{"compound": "CdIn3GeN5", "space_group": "P21, #4", "method": "r2SCAN", "formation energy [eV/atom]": -0.1}
{"compound": "BeZn2P2 (beryllium zinc phosphide)", "space_group": "P42/nmc, #137", "method": "r2SCAN", "formation energy [eV/atom]": -0.3}
{"compound": "Hf4Ta2AlC5 (hafnium tantalum aluminum carbide)", "space_group": "P63/mmc, #194", "method": "r2SCAN", "formation energy [eV/atom]": -0.9}
{"compound": "Ba2SrWO6 (barium strontium tungsten oxide)", "space_group": "C2/m, #12", "method": "r2SCAN", "formation energy [eV/atom]": -3.0}
{"compound": "DyCo2SiB", "space_group": "P4/mmm, #123", "method": "r2SCAN", "formation energy [eV/atom]": -0.6}
{"compound": "Sr5Cd3Sb3F7", "space_group": "P4/nmm, #129", "method": "r2SCAN+rVV10", "formation energy [eV/atom]": -2.7}
{"compound": "Hf-Ru-Rh-In compound HfRu2RhIn2", "space_group": "P4/mmm, #123", "method": "r2SCAN", "formation energy [eV/atom]": -0.5}
{"compound": "Sc6Zn2N (scandium zinc nitride)", "space_group": "R-3, #148", "method": "r2SCAN", "formation energy [eV/atom]": -0.7}
{"compound": "ordered NiGe0.25Si0.75", "space_group": "P21/m, #11", "method": "r2SCAN", "formation energy [eV/atom]": -0.4}
{"compound": "YNi2Si2 (yttrium nickel silicide)", "space_group": "I4/mmm, #139", "method": "r2SCAN", "formation energy [eV/atom]": -0.9}
{"compound": "CrB-type HfNi", "method": "r2SCAN", "formation energy [eV/atom]": -0.5, "experiment": "formation enthalpy -96.6 kJ/mol (298 K, direct synthesis calorimetry)"}
{"compound": "palmierite-type Ba3Nb2O8", "method": "r2SCAN", "formation energy [eV/atom]": -3.2}
{"compound": "CoNi3Si8 (cobalt nickel silicide)", "space_group": "Pm-3m, #221", "method": "r2SCAN", "formation energy [eV/atom]": -0.4}
{"compound": "PbZn8Sn3O16 (lead zinc tin oxide)", "space_group": "P2, #3", "method": "r2SCAN", "formation energy [eV/atom]": -1.6}
{"compound": "NiZnAl2", "space_group": "P42/mnm", "method": "r2SCAN", "formation energy [eV/atom]": -0.3}
{"compound": "Ni3Be2ZnGe (nickel beryllium zinc germanide)", "space_group": "Cmcm, #63", "method": "r2SCAN", "formation energy [eV/atom]": -0.3}